Calculated properties

* TiBi2HgO6 (P4mm): PBE+D3(BJ) volume 15.3 Å³ per atom
* InV2Nb (Ama2), (001) in-plane biaxial strain of -1.5%: PET-OMat-S (machine-learned potential) volume 16.5 Å³ per atom
* GaIn2SbAs2 (Imm2): PBE volume 29.5 Å³ per atom
* diamond cubic Si (Fd-3m): PET-OMat-S (machine-learned potential) volume 20.4 Å³ per atom [expt.: volume = 20.02 Å³/atom (298 K, diffraction)]